Compound & Space group & System & lab value & Theory & Remark & Result \\
\hline
ferruccite (NaBF$_{4}$) & - & - & a = 6.842, b = 6.272, c = 6.795 Å (293 K, synchrotron powder XRD, on the paper's own axes) & revPBE & - & a-axis length 7.163 Å; b-axis lattice constant 6.643 Å; lattice parameter c 7.116 Å \\
K$_{2}$CuNbS$_{4}$ & Fddd & at the r2SCAN+rVV10 geometry & - & TASK & - & calculated band-gap energy 2.48 eV \\
diamond-cubic Ge & Fd$\bar{3}$m & - & volume = 22.64 Å³/atom (298 K, diffraction) & r2SCAN+D4 & - & atomic volume 22.6 A^3/atom \\
Cs$_{2}$MgSn$_{3}$Se$_{8}$ & P2$_{1}$2$_{1}$2$_{1}$ & - & - & rev-vdW-DF2 & - & E$_{f}$ -0.75 eV per atom \\
bixbyite In$_{2}$O$_{3}$ & - & - & a = 10.118 Å (bcc cubic) & DFT (PBEsol) & - & a-axis length 10.159 Å \\
CsSCN & Pnma & - & Debye temperature = 132 K (from elastic constants, from room-temperature ultrasonic elastic constants) & r2SCAN0 & - & Debye temperature θ$_{D}$ 144 K \\
Heusler LiPd$_{2}$Ge & Fm$\bar{3}$m & - & - & r2SCAN+D3 & - & E$_{f}$ -0.62 eV per atom \\
hardystonite (Ca$_{2}$ZnSi$_{2}$O$_{7}$) & - & - & a = 7.87, c = 5.01 Å (melilite, 298 K, X-ray diffraction) & BLYP & - & a-axis length 7.963 Å; lattice parameter c 5.104 Å \\
Mn$_{3}$B$_{4}$ & Immm & - & volume = 8.24 Å³/atom (diffraction) & B3LYP & - & atomic volume 8.5 A^3/atom \\
chalcopyrite AgGaS$_{2}$ & - & - & band gap = 2.64 eV (300 K, direct, absorption) & HSE06+D3 & - & calculated band-gap energy 2.36 eV \\
normal spinel ZnFe$_{2}$O$_{4}$ & - & r2SCAN+U relaxed structure & optical gap = 1.91 eV & HLE17 & - & calculated band-gap energy 1.26 eV \\
B20 PdGa & - & - & formation enthalpy = -143 kJ/mol (give or take 0.024, by high-temperature direct synthesis calorimetry) & PBE0 & - & E$_{f}$ -0.83 eV per atom \\
CuFeSe2 & P-42m & - & - & AM05 & - & E$_{f}$ -0.24 eV per atom \\
double perovskite Ba2MgWO6 & Fm-3m & - & - & HSE06+D3 & the highest polar mode's & zone-center TO phonon frequency 619 cm^-1 \\
TiFe & Pm-3m & - & C11 = 310 GPa (B2 (CsCl type), ultrasonic resonance and velocity), C12 = 86 GPa (B2 (CsCl type), ultrasonic resonance and velocity) & AM05 & - & shear modulus (isotropic average) 104 GPa; polycrystalline elastic modulus E 267 GPa; polycrystalline Poisson's ratio ν 0.288; C11 419 GPa; C12 106 GPa; C13 106 GPa \\
RhSn$_{2}$ & I4/mcm & - & volume = 19.37 Å³/atom (diffraction) & PET-OMATPES (a learned potential that was trained on r2SCAN), at its own relaxed structure and not DFT's & - & atomic volume 19.7 A^3/atom \\
rock-salt BaSe & Fm-3m & - & formation enthalpy = -364 kJ/mol (cubic) & MS2 & - & E$_{f}$ -2.22 eV per atom \\
rock-salt SrO & Fm-3m & on the r2SCAN structure & smallest direct gap = 5.79 eV (NaCl structure, 2 K, at X) & G0W0 from r2SCAN, plus r2SCAN's shift by spin-orbit coupling & - & calculated minimum direct energy gap 5.70 eV \\
C49 ZrSi$_{2}$ & - & - & formation enthalpy = -151 kJ/mol, or -0.522 eV/atom (C49, 298 K) & DFT (LDA) & - & E$_{f}$ -0.76 eV per atom \\
lacunar spinel GaV$_{4}$Se$_{8}$ & F$\bar{4}$3m & - & GaV4Se8 (rhombohedral distorted lacunar spinel, R3m): saturation moment per atom = 0.06538 μB (1.8 K, SQUID magnetometry) & SCAN & - & magnetic moment 0.38 Bohr magnetons per atom \\
T′-Nd$_{2}$CuO$_{4}$ & - & - & ordered moment = 0.46 μB (for Cu, 80 K, neutron powder diffraction) & HSE06+D3 & 4f moments left out & Cu spin magnetic moment m$_{s}$ 0.65 μ_B \\
B2 ScPt & Pm$\bar{3}$m & - & formation enthalpy = -209.6 kJ/mol & LAK & - & E$_{f}$ -1.29 eV per atom \\
spinel ZnCr$_{2}$S$_{4}$ & Fd$\bar{3}$m & - & - & r2SCAN+rVV10 & with HSE06's ε∞ & highest Γ-point phonon frequency including LO-TO splitting 399 cm^-1 \\
half-Heusler ZrCoSb & F-43m & - & bulk modulus = 135 GPa & rev-vdW-DF2 & - & K$_{0}$ 141 GPa \\
Mg$_{2}$Pb & Fm$\bar{3}$m & - & shear modulus = 28.4 GPa (Voigt average from measured stiffnesses), Young's modulus = 68.2 GPa, Poisson's ratio = 0.21, C11 = 71.7 GPa, C12 = 22.1 GPa & DFT (r2SCAN) & - & shear modulus (isotropic average) 33.0 GPa; polycrystalline elastic modulus E 78.4 GPa; polycrystalline Poisson's ratio ν 0.190; C11 80.0 GPa; C12 23.3 GPa; C13 23.3 GPa \\
chalcopyrite CuGaS$_{2}$ & - & - & volume = 18.72 Å³/atom (diffraction) & revTPSS & - & atomic volume 18.8 A^3/atom \\
ZrGeTe$_{4}$ & Cmc2$_{1}$ & - & - & SCAN & - & calculated minimum direct energy gap 0.56 eV \\
half-Heusler YNiSb & - & based on the r2SCAN crystal structure & - & CAM-B3LYP & - & calculated minimum direct energy gap 3.54 eV \\
IrSe$_{2}$ & Pnma & - & - & DFT (LDA) & - & E$_{f}$ -0.38 eV per atom \\
Cs$_{2}$KMnF$_{6}$ & Fm$\bar{3}$m & - & - & r2SCAN+U & - & calculated band-gap energy 1.74 eV \\
CdCl2-type CoCl$_{2}$ & R$\bar{3}$m & - & a = 3.544 Å (CdCl2 type) & PBE+D3 & D3 may have made this false & a-axis length 3.497 Å; lattice parameter c 17.219 Å \\
C15 NdPt$_{2}$ & - & - & volume = 18.98 Å³/atom (diffraction) & DFT (PBE) & - & atomic volume 19.8 A^3/atom \\